Computed values

According to LDA, alpha-uranium disilicide has an E_f of -0.27 eV per atom. When it is measured, the formation enthalpy is -131 kJ/mol (direct-reaction calorimetry).

At the rev-vdW-DF2 level, alpha-magnesium antimonide shows a volume per atom of 26.2 Å³ per atom. Experiment gives Mg3Sb2 (P-3m1) a volume of 26.18 Å³/atom (diffraction).

At the PBEsol level, Ca3Ga3TaSi2O14 (P321) (remark: of the electrons alone, at long wavelengths) shows a refractive index (RI) of 1.89 and a birefringence magnitude of 0.0827.

According to PBE, O'3-sodium nickel oxide has a computed bandgap of 0.14 eV.

According to PBE, C14 ScMn2 (P63/mmc) has an E_f of -0.13 eV per atom.

According to HSEsol, monoclinic potassium lutetium tungstate (remark: without LO-TO splitting) has a highest Γ-point phonon frequency of 976 1/cm.

According to optB86b-vdW, EuB6 (europium hexaboride) (Pm-3m) has a Eu spin magnetic moment m_s of 6.66 Bohr magnetons.

At the r2SCAN0 level, RbSe2Tb (R-3m) shows a lattice parameter a of 4.228 Å and a lattice constant c of 23.814 Å. In experiments on it, a = 4.22, c = 23.631 Å (153 K, diffraction).